Formula; Symmetry; System; expt.; Theory; Remark; Electron work function [eV]
CoPd; Pmmm; (110) surface plane, film 4.2 angstroms in thickness; -; DFT-r2SCAN; -; 4.99
Fe; Fm-3m; (111) surface plane, film 9.8 angstroms in thickness; Fe (Im-3m): work function 4.81 eV ((111) face); DFT-PBEsol; doubtful; 5.28
Al2Cu; P-3m1; (10-10) surface plane, film 5.0 angstroms in thickness; -; DFT-PBEsol; -; 4.20
NiCu2; -; (010) film, about 11 Å thick, with Al for the outermost Cu; -; DFT-PBEsol; -; 4.68
NbC; -; (001) film, about 11 Å thick; -; DFT-PBEsol; -; 3.78
CaSb2; P21/m; (010) surface, 4.3 Å film; -; DFT-PBE; -; 4.10
TiMo3N2; Imm2; (010) surface plane, film 4.2 angstroms in thickness; -; DFT-PBEsol; -; 3.97
Ta2NbC3; C2/m; (100) surface plane, film 6.7 angstroms in thickness; -; DFT-r2SCAN; -; 3.43
Fe2SiP; Pmc21; (010) surface, 17.7 Å film; -; DFT-PBE; doubtful; 3.90
BaIn4; I4/mmm; (100) surface, 7.4 Å film; -; DFT-PBEsol; -; 3.85
PtSn; -; (10-10) thin film, thickness ~7 Å, Ge replacing the outermost Sn atoms; -; optB88-vdW; -; 4.68
MoGeSi; I4mm; (110) surface plane, film 11.5 angstroms in thickness; -; DFT-PBE; -; 4.16
Ru2CoCu; Pmmm; (110) surface plane, film 4.2 angstroms in thickness; -; DFT-PBEsol; doubtful; 5.17
TiAl4; Immm; (001) surface plane, film 7.0 angstroms in thickness; -; DFT-PBE; -; 4.60
Mn2AlSb; P21; (001) surface, 14.8 Å film; -; DFT-r2SCAN; -; 4.19
rock-salt LaTe; Fm-3m; (110) surface plane, film 6.8 angstroms in thickness; -; DFT-r2SCAN; doubtful; 2.60
Th; Fm-3m; (110) surface, 7.0 Å film; Th (Fm-3m): work function 3.5 eV (photoelectric); DFT-r2SCAN; -; 3.17
MnTe; P63/mmc; (11-20) surface plane, film 6.3 angstroms in thickness; MnTe (P63/mmc): work function 5.14 eV (film, UPS); DFT-PBE; not the ground state; 4.49
WMo2; P-3m1; (10-10) surface plane, film 3.8 angstroms in thickness; -; DFT-r2SCAN; -; 4.04
CoNiSi4; P4/mmm; (101) surface plane, film 6.2 angstroms in thickness; -; DFT (LDA); -; 5.09
Cu2Al3; P-3m1; (10-10) surface plane, film 7.2 angstroms in thickness; -; DFT (LDA); -; 4.64
BaNi2As2; C2/m; (001) surface plane, film 11.7 angstroms in thickness; -; DFT-r2SCAN; -; 4.22
ZrTiSe4; -; atomically thin sheet; -; PBE+SOC; -; 5.37
Ba2N; R-3m; (11-20) surface plane, film 9.9 angstroms in thickness; -; DFT (LDA); -; 0.73